Simulation summary

Within r2SCAN+U+rVV10, inverse trirutile WCr2O6 in #136 is found to have a shear modulus of 113 GPa and a modulus of elasticity of 292 GPa. SnLi2F6 in #162 was studied in r2SCAN, where its shear modulus equals 42 GPa and its modulus of elasticity equals 105 GPa. MgNi4O5(O2)2 in P2/c was studied in r2SCAN+U, where its shear modulus equals 27 GPa and its modulus of elasticity equals 72 GPa. Within r2SCAN, Ga2Co3Mn3 in #160 is found to have a shear modulus of 85 GPa and a modulus of elasticity of 213 GPa. Within r2SCAN, IrNiSi in #216 is found to have a shear modulus of 88 GPa and a modulus of elasticity of 234 GPa. TaUC2 in #166 was studied in r2SCAN, where its shear modulus equals 153 GPa and its modulus of elasticity equals 375 GPa. HgTe in #216 was studied in r2SCAN+rVV10, where its shear modulus equals 13 GPa and its modulus of elasticity equals 36 GPa. When it is measured, the shear modulus is 14.7 GPa and the Young's modulus is 39.4 GPa (290 K, Hill average from single-crystal stiffnesses). Within r2SCAN+rVV10, MgO in Fm-3m is found to have a shear modulus of 138 GPa and a modulus of elasticity of 326 GPa. Experiment gives it a shear modulus of 131 GPa (periclase, 298 K, isotropic aggregate (VRH)) and a Young's modulus of 310 GPa (ceramic, typical value).